{"compound": "Ga2Mg2O5", "space_group": "C2/m", "method": "r2SCAN meta-GGA", "crystallographic density Dx [g/cm3]": 4.93, "E_hull (compound itself excluded from the hull) [meV atom⁻¹]": 41, "cohesive energy per atom [eV/atom]": 5.06}
{"compound": "anti-CdI2-type Ti2O", "method": "r2SCAN+rVV10", "formation energy [eV/atom]": -2.03}
{"compound": "CdS2O6", "space_group": "R-3", "method": "r2SCANh", "formation energy [eV/atom]": -1.36}
{"compound": "Ba3FeO5", "space_group": "Pnma", "method": "r2SCAN+U", "crystallographic density Dx [g/cm3]": 5.62, "E_hull (compound itself excluded from the hull) [meV atom⁻¹]": 42}
{"compound": "CuAc2CsSe6", "space_group": "C2/m", "method": "r2SCAN+rVV10", "formation energy [eV/atom]": -1.51}
{"compound": "SrCaPb", "space_group": "Pnma", "method": "r2SCAN meta-GGA", "average volume per atom [Å³ per atom]": 35.7, "measured": "volume 35.84 Å³/atom (diffraction)"}
{"compound": "Li2SiO3", "space_group": "Aem2", "method": "r2SCAN meta-GGA", "formation energy [eV/atom]": -2.71, "measured": "Li2SiO3 (orthorhombic, Cmc21): formation enthalpy -1649.5 kJ/mol (298.15 K)"}
{"compound": "FeRb3O3", "space_group": "P6_3/m", "method": "r2SCAN meta-GGA", "net spin moment [Bohr magnetons per atom]": 0.71}